Calculated properties

gadolinium bismuth fluoride (GdBiF6) (space group Pmc21) was studied in r2SCAN meta-GGA, where its energy of formation equals -3.51 eV per atom. Within HSE06+D3, Cs2BeHBr3 (space group Pnma) is found to have a theoretical band gap of 6.31 eV. Li4Sr3Sb4 (space group Immm) was studied in r2SCAN meta-GGA, where its bulk modulus equals 36 GPa. Within r2SCAN meta-GGA, europium copper arsenide (EuCuAs) (space group I41md) is found to have a net moment of 2.33 μB per atom. In experiments on EuCuAs (hexagonal BeZrSi-type, P63/mmc), the saturation moment per atom is 2.347 μB (single crystal, in a saturating field, 2 K, magnetometry). potassium fluoride (K35F39) (space group P-1) was studied in HSE06 hybrid DFT, where its theoretical band gap equals 3.10 eV. Within r²SCANh, barium holmium palladium oxide (BaHo2PdO5) (space group P4/mbm) is found to have a density of 8.90 g/cm³. Within r2SCAN meta-GGA, Rh2Se3 (space group Pbcn) is found to have a volume of 18.3 Å³ per atom. Within r²SCAN+rVV10, Cs2CaMgBi2 intermetallic (space group Pccm) is found to have a volume of 41.0 Å³ per atom. double perovskite Cs2AgAsCl6 was studied in HSE06, on r²SCAN's cells, where its HSE06 gap's slope with pressure equals -84.4 meV per GPa. Within r²SCAN+rVV10, TaSCl (space group P63mc) is found to have an energy of formation of -1.37 eV per atom. NH4B5O8·4H2O (space group I-4) was studied in r²SCAN+rVV10, where its volume equals 11.4 Å³ per atom. In the lab, B5H12NO12 (Aea2) shows a volume of 9.50 Å³/atom (93 K, diffraction). cesium sodium zirconium sulfide (CsNaZrS3) (space group Cmcm) was studied in r²SCAN+rVV10, where its density equals 3.34 g/cm³, its energy above competing phases equals 37 meV/atom and its cohesive energy equals 4.57 eV/atom. lithium osmium oxide (Li3OsO4) (space group Fdd2) was studied in r2SCAN meta-GGA, where its net moment equals 0.00 μB per atom. Within DFT (PBE), cesium chromium sulfide (Cs4CrS4) (space group P-421c) is found to have a volume of 38.5 Å³ per atom. Within r2SCAN meta-GGA, scandium hafnium tungsten boride (ScHfW2B6) (space group Amm2) is found to have a net moment of 0.00 μB per atom. lithium copper telluride (LiCuTe) (space group F-43m) was studied in r2SCAN meta-GGA, where its shear modulus equals 25 GPa and its Young's modulus equals 64 GPa. Hg6Ge3Se11 (space group P1) (no spin) was studied in r2SCAN meta-GGA, where its energy of formation equals -0.23 eV per atom. tantalum copper aluminum silicide (Ta6Cu5Al5Si2) (space group C2/m) was studied in DFT (PBE), where its energy of formation equals -0.35 eV per atom. Within r2SCAN meta-GGA, YTa2Os3 intermetallic (space group P4/mmm) is found to have an energy of formation of -0.34 eV per atom. Within r²SCAN with spin-orbit coupling, self-consistent, Mn2Ir4ZnGa intermetallic (space group P4/mmm) is found to have a self-consistent anisotropy constant K in r2SCAN of 7.11 MJ/m³ and a self-consistent anisotropy energy per magnetic atom in r2SCAN of 2.439 meV. Within r²SCAN+rVV10, rubidium aluminum sulfide (RbAlS2) (space group C2) is found to have a volume of 25.3 Å³ per atom. Na3PSe4 (space group P-421c) was studied in G0W0@r²SCAN, before the exciton, where its theoretical band gap by G0W0, before the exciton equals 2.98 eV. Within HSE06 hybrid DFT, KZnSb (space group P63/mmc) is found to have a theoretical band gap of 1.25 eV. Within r2SCAN meta-GGA, OsBe3 intermetallic (space group I4/mmm) is found to have a volume of 9.5 Å³ per atom.